Simulation summary

| compound | space group | case | method | result | measured |
|---|---|---|---|---|---|
| w-BN | - | ε_[0001] = -3%, uniaxial | DFT-LDA | lowest optical phonon at the zone centre (negative if imaginary) 476.2 cm⁻¹; mean electronic relative permittivity 4.547 | unstrained BN (cubic, F-43m): electronic permittivity = 4.5 (300 K) |
| Cs2PtCl6 | Fm-3m | -1.5% uniaxial strain along [001] | GGA-PBE | lowest optical phonon at the zone centre (negative if imaginary) 41.62 cm⁻¹; mean electronic relative permittivity 2.936; long-wavelength refractive index (mean over directions) 1.713; birefringence (extraordinary less ordinary index) 0.000 | Cs2PtCl6 (Fm-3m): refractive index = 1.757 (on a powder) |
| NiSn | Pnma | -2.25% uniaxial strain along [001], other dimensions held | GGA-PBEsol | lowest optical phonon at the zone centre (negative if imaginary) 92.35 cm⁻¹ | - |
| MgCdZn2O4 | Amm2 | ε_[010] = +1.5%, uniaxial | GGA-PBE | lowest optical phonon at the zone centre (negative if imaginary) 57.55 cm⁻¹ | - |